r2SCAN+U gives the iron oxide Fe2O3 [Cmc2_1] a shear modulus μ of 22 GPa and an E of 60 GPa. Experimentally, Fe2O3 (R-3c) has a Young's modulus of 228 GPa (298 K). Experimentally, Fe2O3 (hematite, R-3c) has a shear modulus of 94 GPa.
HSE gives the cesium bismuth telluride Cs3BiTe3 [P2_13] a theoretical minimum direct band gap of 2.22 eV and a theoretical band gap with SOC of 1.82 eV.
r²SCAN gives the (100) surface of BaSr16Zn7W8O48 [P-1] a surface energy γ of 1.0 J/m².
r²SCAN predicts that a (111) slab of calcium palladium nitride CaPd3N [Pm-3m] has a surface energy γ of 0.9 J/m².
r2SCAN+rVV10 gives the (001) surface of Ba5Zn3O [P4/nmm] an E_vac − EF of 2.6 eV.
r²SCAN predicts that Na6Mg3Ge4Se12 [P2] has a net magnetization of 0.0 μB/atom.
r²SCAN predicts that LiBaSrIrO6 [P4/nmm] has a density ρ of 6.84 g/cc, a cohesive energy of 4.98 eV per atom and a DOS(EF) of 0.466 per eV per atom.
r2SCAN+rVV10 gives the cesium barium strontium oxide Cs2Ba2SrO4 [C2/m] a mean atomic volume of 25 Å³ per atom.